DFT results

hexagonal tantalum diboride (-3% (112̄0) biaxial strain, out-of-plane dimension fixed) was studied in PBEsol, where its resistivity ρ at 300 K equals 6.8 μΩ cm. Measurements on unstrained TaB2 (hexagonal, P6/mmm) find a resistivity of 37 μΩ cm.

carborundum in P3m1, No. 156 was studied in PBEsol, where its atomic volume equals 10.4 Å3/atom. As measured, SiC (27-layer polytype, R3m) has a volume of 10.34 Å³/atom (diffraction).